Calculated properties

Task: estimate the TASK result for ordered NiGe0.5Si0.5 in P4/nmm ((001) biaxial strain, ε∥ = +3%, ε⊥ = 0) (remark: doubtful).
Answer: D(E) averaged from about 0.2 eV below to about 0.2 eV above EF 0.290 states/eV per atom

Task: estimate the PBEsol+SOC result for CoO6Pb2Sb in Fm-3m.
Answer: D(E) averaged from about 0.2 eV below to about 0.2 eV above EF 0.594 states/eV per atom, maximum local spin moment 2.763 μ_B and magnitude of the largest atomic orbital magnetic moment 0.116 μ_B

Task: estimate the MACE-MPA-0 (machine-learned potential) result for O6Sb2Sn in C2/c (-1.6% (001) biaxial strain).
Answer: strain-induced change in total energy 3.836 meV/atom and direction-averaged in-plane stress σip (positive for tension) -2.869 GPa

Q: What does HSE06+D3 give for C9H4BrN3S2 in P2_1/c?
A: The theoretical electronic band gap is 2.3 eV.

Task: estimate the MACE-MPA-0 (machine-learned potential) result for As3B5PSb in R3m (+1% (10-10) biaxial strain).
Answer: strain-induced change in total energy 2.525 meV/atom and direction-averaged in-plane stress σip (positive for tension) 2.788 GPa

Q: What does r²SCAN give for CuGa2Zn in Cmcm ((010) biaxial strain, ε∥ = -3%, ε⊥ = 0)?
A: The avg. NN distance rNN is 2.453 Å, the shortest Cu nearest-neighbour distance is 2.453 Å and the largest Cu–ligand distance in the first coordination shell is 2.623 Å.

Task: estimate the PBEsol result for SrZn6 in P4/mmm.
Answer: volume per atom 19 Å3/atom

Q: What does PBE0 give for CrLiTe2 in P-3m1 (parallel (FM) spin order)?
A: The net spin moment is 0.8 μB/atom.

Task: estimate the r²SCAN result for Cd5Se2Te3 in Immm.
Answer: E_f -0.5 eV/atom

Q: What does HSE06 give for C2PbSnV4 in P-6m2?
A: The E_f is -0.4 eV/atom.

Q: What does r²SCAN give for Mg4Nb2O9 in P321 (P321 order with 50% unlike pairs)?
A: The conduction-band effective mass is 2.84 m_e.

Q: What does PBEsol give for FeNi5 in Cmmm (in the FePd5 lattice)?
A: The net spin moment is 1.1 μB/atom.

Q: What does r²SCAN give for Al7Mo6 in R-3m ([0001] axis strained uniaxially by +1%)?
A: The volume per atom is 15 Å3/atom.

Task: estimate the PBEsol result for CNa2O3 in P2_1/m.
Answer: volume per atom 12 Å3/atom
In experiments on CNa2O3 (C2/m), the volume is 11.39 Å³/atom (110 K, diffraction).

Task: estimate the r²SCAN result for TaNiSi in Pnma.
Answer: volume per atom 13 Å3/atom

Task: estimate the MACE-MPA-0 (machine-learned potential) result for 2H-CuO2Sc in P6_3/mmc (+4.5% [11-20]/[1-100] shear strain).
Answer: strain-induced change in total energy 5.684 meV/atom and shear stress component 3.078 GPa

Task: estimate the HSE06@PBE result for tetragonal PtS (-0.75% (001) biaxial strain).
Answer: theoretical electronic band gap 1.5 eV
In experiments on unstrained PtS (P42/mmc), the optical gap is 0.8 eV (298 K).

Q: What does MS0 give for Bi3Ga4P in R3m (remark: doubtful: it includes the strain energy of another functional's geometry)?
A: The E_f is 0.0 eV/atom.

Q: What does HSE06+D3 give for C4H5N3O2 in P1 ([010] axis strained uniaxially by -1%)?
A: The volume per atom is 9 Å3/atom.
When unstrained C4H5N3O2 (P1) is measured, the volume is 9.69 Å³/atom (105 K, diffraction).

Q: What does r2SCAN+D3(BJ) give for Au2LaLi2 in I4/mmm (+1.6% (001) biaxial strain)?
A: The D(E) averaged from about 0.2 eV below to about 0.2 eV above EF is 0.454 states/eV per atom.

Task: estimate the r²SCAN result for Ru2Nb2C3 in C2/m (-1% biaxial strain in the (010) plane).
Answer: unit-cell parameter a 10.21 Å, unit cell dimension b 3.253 Å, unit-cell edge length c 5.163 Å, D_calc 8.537 g/cm3, avg. NN distance rNN 2.075 Å and shortest C nearest-neighbour distance 2.035 Å

Task: estimate the r²SCAN result for Cl4Cs2F2Ti in C2/m.
Answer: theoretical minimum direct band gap 2.569 eV

Q: What does HSE06 give for Hg4N12P6S in I-43m?
A: The D_calc is 6.398 g/cm3, the avg. NN distance rNN is 1.779 Å, the unit-cell parameter a is 8.513 Å and the average distance from the Hg site to its 3 nearest neighbors is 2.289 Å.

Q: What does PBEsol give for Al6MnSn2 in P-62m?
A: The volume per atom is 18 Å3/atom.